DFT results

When Co8 W1 (I4/mmm) is calculated with MACE-MPA-0 (machine-learned potential), the atomic volume is 11.2 Å³/atom.
We ran SOGGA11 on C1 Si1 Ta3 (Cmcm) and found that its atomic volume is 14.6 Å³/atom.
We ran MACE-MPA-0 (machine-learned potential) on FeCoSi (Pnma) and found that its atomic volume is 11.0 Å³/atom.
When Co1 W5 (Cmmm) is calculated with SevenNet-l3i5 (machine-learned potential), the atomic volume is 15.5 Å³/atom.
When unstrained NbB (Cmcm) is measured, the volume is 11.39 Å³/atom (diffraction). We ran DFT-PBEsol on CrB-type NbB (biaxially strained by +2% in the (010) plane) and found that its atomic volume is 11.6 Å³/atom.
We ran SevenNet-0 (machine-learned potential) on Ca1 N1 O2 Ta1 (Imma) and found that its atomic volume is 13.1 Å³/atom.
We ran DFT-PBEsol on Ag2 V1 (C2/m) and found that its atomic volume is 15.9 Å³/atom.
When Hg5STe4 (Imm2) is calculated with PET-OMAD-S (machine-learned potential), the atomic volume is 32.5 Å³/atom.
We ran DFT-PBEsol on Ge3 O8 Pb5 (I4mm) and found that its atomic volume is 17.1 Å³/atom.
We ran MACE-MPA-0 (machine-learned potential) on Sn5Ge2Si3 (Imm2) and found that its atomic volume is 27.9 Å³/atom.
We ran HSE06+D3 on Pt2 S2 Se4 Sn1 (Cm) and found that its atomic volume is 22.2 Å³/atom.
When Cu2 O4 Zn1 (Fd$\bar{3}$m) is calculated with PET-OMat-S (machine-learned potential), the atomic volume is 10.6 Å³/atom.